Q: What does PBE+D3(BJ) give for NbWMo2S8 (Pmm2)?
A: The density of states within about 0.4 eV of the Fermi level is 0.229 states/eV per atom.

Q: What does PBEsol give for TiTaMo2 (P4/mmm)?
A: The lattice constant a is 3.167 Å, the lattice constant c is 6.321 Å, the density is 11.02 g/cm³ and the mean distance to the nearest neighbour is 2.737 Å.

Task: estimate the PBE result for Cs2TlGaBr3F3 (R3m).
Answer: formation energy -1.7 eV per atom

Q: What does PBEsol give for BiSbTe3 (C2)?
A: The volume is 32 Å³ per atom.

In experiments on HfO2 (phase not stated) at ambient pressure, the density is 10 g/cm³.
Q: What does PBE give for HfO2 (P42/nmc) (at 2 GPa)?
A: The lattice constant a is 3.579 Å, the lattice constant c is 5.199 Å, the density is 10.50 g/cm³, the mean distance to the nearest neighbour is 2.063 Å, the shortest distance from Hf to its first shell of neighbours is 2.063 Å and the longest distance from Hf to its first shell of neighbours is 2.063 Å.

Task: estimate the SevenNet-l3i5 (machine-learned potential) result for ordered Ba0.5Sr0.5Hf0.5Zr0.5O3 (F-43m) (+2% (001) biaxial strain).
Answer: volume 15 Å³ per atom

Q: What does LDA give for ordered W0.5Mo0.5O3 (P4mm) (remark: doubtful: the gap is so narrow that the bands may be crossed or inverted)?
A: The theoretical smallest direct gap is 0.151 eV.

Measurements on unstrained InN (P63mc) find a volume of 15.39 Å³/atom (diffraction).
Task: estimate the WC result for InN (indium(III) nitride) (-1.2% (11-20) biaxial strain).
Answer: volume 15 Å³ per atom

Q: What does AM05 give for tetragonal Nb4N3 (+1% (001) biaxial strain)?
A: The density of states within about 0.2 eV of the Fermi level is 0.406 states/eV per atom.

In experiments on WS2 (R3m), the volume is 17.74 Å³/atom (diffraction).
Task: estimate the optB88-vdW result for rhombohedral tungsten disulphide.
Answer: volume 18 Å³ per atom

Task: estimate the PBEsol result for B2 NiZn.
Answer: density of states within about 0.2 eV of the Fermi level 0.579 states/eV per atom, mean Fermi velocity 4.819 10⁵ m/s, elastic constant C12 177.2 GPa and elastic constant C44 125.2 GPa

Q: What does r2SCAN give for wurtzite gallium(III) antimonide (P63mc) (+2.4% uniaxial deformation along [11-20])?
A: The energy relative to the unstrained cell is 4.331 meV/atom and the uniaxial stress, positive in tension is 2.031 GPa.

Task: estimate the MACE-MPA-0 (machine-learned potential) result for Hf2Ti2C3N (R3m) (under 3 GPa).
Answer: volume 11 Å³ per atom

Task: estimate the PBE result for CuNiO2 (P2/m) (on the lattice of MnNiO2).
Answer: mean distance to the nearest neighbour 2.148 Å and mean distance from the Cu site to its 6 nearest neighbours 2.157 Å

Task: estimate the PBEsol result for TiMnGa2 (Cmmm) (+0.75% (001) biaxial strain).
Answer: volume 14 Å³ per atom

As measured, GeTe (R3m) has a formation enthalpy of -7.8 kcal/mol (298 K).
Task: estimate the r²SCAN+rVV10 result for cubic germanium monotelluride.
Answer: formation energy 0.0 eV per atom

Q: What does PBE give for AlW (P3m1)?
A: The density of states within about 0.2 eV of the Fermi level is 0.648 states/eV per atom.

Task: estimate the PBE+D4 result for InGaO3 (Cm).
Answer: formation energy -1.6 eV per atom

Q: What does HSE06@PBE give for InBN2 (P3m1)?
A: The theoretical band gap is 1.9 eV.

When GdAlO3 (Pnma) is measured, the volume is 10.38 Å³/atom (295 K, diffraction).
Task: estimate the rigid-ion Morse (force field) result for cubic gadolinium orthoaluminate.
Answer: volume 11 Å³ per atom

Q: What does CHGNet 0.3.0 (machine-learned potential) give for Nb2VN3 (Cm)?
A: The volume is 10 Å³ per atom.

In experiments on In2O3 (Ia-3), the electronic permittivity is 4.08 (single crystal). In experiments on In2O3 (cubic, Tl2O3 type, Ia-3), the refractive index is 2.08 (at 589.3 nm).
Task: estimate the r2SCAN result for In2O3 (Pbcn).
Answer: lowest optical phonon at the zone centre (negative if imaginary) 95.95 cm⁻¹, mean electronic relative permittivity 4.679 and long-wavelength refractive index (mean over directions) 2.163

Q: What does r²SCAN+D3(BJ) give for ordered Hg0.5Zn0.5Se (C2/m)?
A: The density is 8.118 g/cm³, the mean distance to the nearest neighbour is 2.559 Å, the lattice constant a is 5.914 Å, the lattice constant b is 5.379 Å, the lattice constant c is 10.90 Å and the β of the conventional cell is 91.37 °.

Q: What does PBEsol give for VTaC2 (R-3m)?
A: The density of states within about 0.2 eV of the Fermi level is 0.477 states/eV per atom.

Task: estimate the PBEsol result for ordered Ga0.5Al0.5N (R3m) (under 0.5 GPa).
Answer: theoretical band gap 2.5 eV

Q: What does PBEsol give for TiMoCS (P-6m2)?
A: The density of states within about 0.2 eV of the Fermi level is 0.457 states/eV per atom.

Q: What does PBE give for GaAl5N6 (R3) (remark: without LO-TO splitting)?
A: The highest zone-center phonon is 703 cm⁻¹.

Task: estimate the LDA result for SnTiI8 (P2) (remark: doubtful).
Answer: electron effective mass 0.93 electron masses

Task: estimate the PBEsol result for TaNb2VO10 (Pm) (-1.5% (001) biaxial strain).
Answer: energy relative to the unstrained cell 5.245 meV/atom and mean in-plane stress, positive in tension -4.102 GPa

Task: estimate the PET-OMAD-S (machine-learned potential) result for a sheet of GaTe (remark: without LO-TO splitting).
Answer: highest zone-center phonon 276 cm⁻¹

Task: estimate the optB88-vdW result for SnOS (P213).
Answer: volume 17 Å³ per atom

Q: What does PBE give for a 2D slab of ordered PbSnI3.5Br0.5 (under an in-plane biaxial strain of +2%)?
A: The theoretical band gap is 2.0 eV.